DFT (PBE) run on Li-Mg compound LiMg2 (space group P63/mmc), (0001) surface plane, 15.1 Å film finished: theoretical E_gap = 0.00 eV
HSE06@PBE run on ilmenite-type magnesium metastannate, (0001) surface plane, 14.1 Å film finished: theoretical E_gap = 4.59 eV [measured: MgSnO3 (phase not stated): optical gap = 3.38 eV (film, direct allowed, spray-deposited from 1:1 Mg:Sn solution, annealed at 500 C, Tauc plot)]
vdW-DF-C09 run on hcp nickel, (0001) surface plane, 8.0 Å film finished: theoretical E_gap = 0.00 eV [measured: bulk Ni (Fm-3m): band gap = 0 eV (a metal, no gap)]
hybrid DFT (HSE06) run on strontium bismuth oxide (SrBi2O6) (space group P-31m), (11-20) surface plane, 8.4 Å film finished: theoretical E_gap = 2.32 eV [measured: bulk SrBi2O6 (P-31m): optical gap = 2.0 eV (diffuse reflectance)]
HSE06@PBE run on 2H-tungsten ditelluride, 2D sheet, 4 layers (remark: doubtful: the step to a band edge, which was taken from another method's bands, may not hold here) finished: theoretical E_gap = 1.31 eV [measured: WTe2 (1T' monolayer, Pmn21): band gap = 0.06 eV (monolayer, film, doped, ARPES)]
hybrid DFT (HSE06) run on hafnium vanadium selenide (HfVSe4) (space group P21/c) finished: theoretical E_gap = 0.00 eV
BLYP run on beta-gallium nitride finished: theoretical E_gap = 1.64 eV [measured: band gap = 3.23 eV (cubic, 300 K)]
HSE06@PBE run on w-boron nitride (space group P63mc), (11-20) surface plane, 5.1 Å film finished: theoretical E_gap = 5.43 eV [measured: bulk BN (h-BN, P63/mmc): band gap = 6.1 eV]
hybrid DFT (HSE06) run on ordered Zn0.75Cd0.25O (space group P-43m) finished: theoretical E_gap = 1.90 eV [measured: Zn0.75Cd0.25O (alloy, P63mc): band gap = 2.46 eV (film, near-band-edge luminescence)]
DFT (PBEsol) run on PtNi5 (space group C2/m), (100) surface, 6.1 Å film finished: theoretical E_gap = 0.00 eV
DFT (PBEsol) run on NaNCO (space group R3m), (11-20) surface plane, 5.2 Å film finished: theoretical E_gap = 4.43 eV
hybrid DFT (HSE06) run on Rh2O3 (space group R-3c) finished: theoretical E_gap = 2.44 eV [measured: band gap = 1.4 eV (I)]
DFT (LDA) run on ordered GeS0.5Se0.5 (space group P21/m), 2D sheet, 1 layer finished: theoretical E_gap = 1.22 eV [measured: bulk GeS0.5Se0.5 (alloy, Pnma): band gap = 1.28 eV (optical absorption)]
WC run on Ag-Ni-Sn compound AgNiSn2 (space group P-3m1) finished: theoretical E_gap = 0.00 eV
HSE06@PBE run on ordered W0.5Mo0.5Te2 (space group Pmma) finished: theoretical E_gap = 1.15 eV
DFT (PBEsol) run on vanadium tungsten germanide (VW2Ge6) (space group C2/m) finished: theoretical E_gap = 0.00 eV
HSE06@PBE run on NaRbH2O2 (space group Pm) finished: theoretical E_gap = 4.23 eV
DFT (r2SCAN) run on AgAlS2 (space group P3m1), (11-20) surface, 8.7 Å film finished: theoretical E_gap = 1.88 eV [measured: bulk AgAlS2 (chalcopyrite, I-42d): band gap = 3.13 eV]
HSE06@PBE run on ordered Ge0.5Si0.5O2 (space group P21212) finished: theoretical E_gap = 4.78 eV
HSE06@PBE run on SiS2 (space group P21/c) finished: theoretical E_gap = 3.94 eV
DFT (LDA) run on NaN3 (space group C2/m), (100) surface, 8.9 Å film finished: theoretical E_gap = 3.98 eV
DFT (PBE) run on tin platinum selenide (SnPt2Se6) (space group C2/m), 2D sheet, 1 layer finished: theoretical E_gap = 1.08 eV
DFT (PBEsol) run on aluminum indium gallium sulfide (AlInGa2S6) (space group R3) finished: theoretical E_gap = 0.91 eV
DFT (r2SCAN) run on PtGa, (001) film, about 8 Å thick, with In for the outermost Pt finished: theoretical E_gap = 0.00 eV
hybrid DFT (HSE06) run on ε-iron monosilicide, (001) surface plane, 6.6 Å film finished: theoretical E_gap = 0.00 eV [measured: bulk FeSi (P213): band gap = 0.06 eV (electrical transport)]
PBE+D3(BJ) run on tantalum selenide (Ta2Se5) (space group C2/m) finished: theoretical E_gap = 0.00 eV
DFT (LDA) run on Ti3CN2 (space group P-3m1), (10-10) surface plane, 10.4 Å film finished: theoretical E_gap = 0.00 eV
HSE06@PBE run on InGaN2 (space group Pmc21), (010) surface, 5.9 Å film finished: theoretical E_gap = 1.74 eV [measured: In0.5Ga0.5N (alloy, wurtzite, P63mc): band gap = 1.75 eV (film, 295 K, optical absorption)]
rev-vdW-DF2 run on GeBi2Se2Te2 (space group R3m), 2D sheet, 1 layer (remark: doubtful: the gap is so narrow that the bands may be crossed or inverted) finished: theoretical E_gap = 0.06 eV
DFT (r2SCAN) run on aluminum selenide (space group Cc), (010) surface plane, 13.4 Å film finished: theoretical E_gap = 2.41 eV [measured: bulk Al2Se3 (Cc): band gap = 3.1 eV]
HSE06@PBE run on sodium lithium gallium sulfide (NaLiGa2S4) (space group I-4) finished: theoretical E_gap = 3.86 eV
HSE06@PBE run on ordered GaSe0.5S0.5 (space group R3m), 2D sheet, 1 layer finished: theoretical E_gap = 3.09 eV